DFT results

compound  space group  case  theory  calculated VBM–CBM gap [eV]  lab value
CsV2P2  I4/mmm  on the lattice of CsMn2P2  GGA-PBEsol  0.00  -
Sr2TiCrO6  No. 123  under biaxial strain of -1.5% in the (001) plane  GGA-PBE  0.00  -
Bi2In2SeTe5  -  sheet  HSE  1.16  -
hexagonal gallium phosphide  -  -  LDA  1.26  GaP (P63mc): band gap 2.19 eV (nanostructure, film, 10 K, photoluminescence excitation)